Calculated properties

monoclinic Ag₃MgAu₆Al₂O₆ [Cm, No. 8] by r2SCAN meta-GGA -> volume 13.4 A^3/atom
brownmillerite Ca₂MnGaO₅ [Ima2, No. 46] by r2SCAN meta-GGA -> volume 12.2 A^3/atom
tetragonal ScTe [P4/nmm, No. 129], spin-unpolarized by r²SCAN+rVV10 -> volume 25.1 A^3/atom [measured: ScTe (P63/mmc): volume = 24.71 Å³/atom (293 K, diffraction)]
Ba3NiNb2O9 [P-3m1] by r2SCAN meta-GGA -> volume 13.6 A^3/atom
Y6Pt7Zn [R-3] by r2SCAN meta-GGA -> volume 20.5 A^3/atom
monoclinic Li₂IrO₃ [C2/c, No. 15] by r2SCAN meta-GGA -> volume 8.8 A^3/atom
tetragonal CuTcO₄ [I4₁/a, No. 88] by r2SCAN meta-GGA -> volume 13.2 A^3/atom
triclinic KZn₈GaAl₁₀S₂₄ [P1, No. 1] by HSE06 hybrid DFT -> volume 21.8 A^3/atom
orthorhombic KMoReO₇ [Cmc2₁, No. 36] by r²SCAN+U+rVV10 -> volume 14.7 A^3/atom
Ba24AuZr5O36 [P-1] by r²SCAN0 -> volume 18.1 A^3/atom
orthorhombic Li₂CdGeS₄ [Pmn2₁, No. 31] by r²SCAN+rVV10 -> volume 21.0 A^3/atom [measured: volume = 21.10 Å³/atom (296 K, diffraction)]
rhombohedral V₂In₂N [R3̄m, No. 166], spin-unpolarized by r2SCAN meta-GGA -> volume 15.7 A^3/atom
cubic Mg₂Ti₃O₈ [P4₃32, No. 212] by HSE06 hybrid DFT -> volume 11.4 A^3/atom
rhombohedral Fe₃CoAlSi₃ [R3, No. 146] by r2SCAN meta-GGA -> volume 11.2 A^3/atom
rhombohedral MgHfGe₃O₉ [R3̄, No. 148] by r2SCAN meta-GGA -> volume 10.1 A^3/atom
monoclinic RbCa₂₃Zr₃TaO₃₂ [Cm, No. 8] by r²SCAN0 -> volume 14.4 A^3/atom